Crystal & Symmetry & Case & Functional & Remark & Result & lab value \\
\hline
Rb2(OH)2·H2O & Pm & - & HSE06 hybrid DFT & - & computed bandgap energy 4.84 eV & - \\
NaNiGaF6 & P312 & - & r2SCAN+U & the magnetic order is undecided & maximum magnetic moment on an individual atom 1.75 μB; spontaneous magnetization 0.21 T; magnetic energy difference ΔE = E_other − EFM (lowest-energy other order) 0.0 meV per magnetic atom & - \\
orthorhombic BiSb & #62 & non-spin-polarized & r2SCAN+D4 & - & ΔEf 0.02 eV atom⁻¹ & - \\
trigonal Mn2Ga2S5 & #164 & - & HSE06 hybrid DFT & - & computed Eg (direct) 1.79 eV & smallest direct gap 1.92 eV (powder, diffuse reflectance) \\
Cr2SiB2 & P63/mmc & - & r2SCAN meta-GGA & - & bulk modulus K 196 GPa & - \\
BeIn2At4 & Fd-3m & - & r2SCAN+rVV10 & - & net spin moment 0.00 μ_B/atom & - \\
orthorhombic Ag2Se & #62 & - & r2SCAN meta-GGA & - & net spin moment 0.00 μ_B/atom & - \\
CaCo4 & I4/mmm & - & DFT (PBE) & - & crystal density 6.09 g/cc; cohesion energy 4.25 eV atom⁻¹; total density of states (TDOS) at EF 0.70 per eV per atom & - \\
orthorhombic K2Hg3S4 & #72 & - & HSE06 hybrid DFT & - & computed bandgap energy 2.59 eV & - \\
monoclinic BaSiB2O6 & #14 & - & r2SCAN meta-GGA & - & crystal density 4.02 g/cc; decomposition energy ΔEd (compound minus competing phases) 48 meV/atom; cohesion energy 6.54 eV atom⁻¹ & - \\
rhombohedral LaMoO3 & #167 & - & r2SCAN+U & - & V/N 13.4 Å³/atom & - \\
tetragonal K2LiCuS2 & #115 & - & r2SCAN meta-GGA & - & V/N 20.7 Å³/atom & - \\
tetragonal MnFeCu & #129 & - & r2SCAN meta-GGA & - & computed bandgap energy 0.00 eV & - \\
LiTlSe & P63/mmc & - & r2SCAN+rVV10 & - & V/N 24.5 Å³/atom & - \\
rhombohedral GeAs2Te & #160 & - & r2SCAN+rVV10 & - & ΔEf 0.01 eV atom⁻¹ & - \\
orthorhombic ordered HgI1.75Br0.25 & #25 & - & r2SCAN+D3 & - & net spin moment 0.00 μ_B/atom & - \\
zinc-blende BeSe & - & - & r2SCAN meta-GGA & - & net spin moment 0.00 μ_B/atom & - \\
LaAgSn & P63mc & - & r2SCAN meta-GGA & - & V/N 26.8 Å³/atom & - \\
NaBeN & Pnma & - & G0W0 with the Bethe-Salpeter equation (from r2SCAN) & estimated for the indirect exciton, with the direct one at 3.38 eV & computed optical energy gap from BSE on top of G0W0 3.23 eV & - \\
Zr2Fe3Zn & P63/mmc & - & r2SCAN meta-GGA & - & maximum magnetic moment on an individual atom 2.46 μB; spontaneous magnetization 0.00 T; unsigned degree of spin polarisation at EF 0.0 %; magnetic energy difference ΔE = E_other − EFM (lowest-energy other order) -62 meV per magnetic atom & - \\
HgPdV2S4 & C2/m & - & r2SCAN meta-GGA & - & net spin moment 0.00 μ_B/atom & - \\
tetragonal TlBr & #129 & - & DFT (PBE) & - & crystal density 6.94 g/cc; decomposition energy ΔEd (compound minus competing phases) 44 meV/atom; cohesion energy 2.53 eV atom⁻¹ & TlBr (B2, Pm-3m): density 7.557 g/cm³; TlBr (Pm-3m): cohesive energy 2.4 eV per atom \\
monoclinic Mn5O9 & #12 & - & r2SCAN+U & - & computed bandgap energy 0.00 eV & - \\
orthorhombic CoMnSe2 & #26 & - & r2SCAN+rVV10 & - & crystal density 4.96 g/cc; decomposition energy ΔEd (compound minus competing phases) 48 meV/atom; cohesion energy 4.03 eV atom⁻¹ & - \\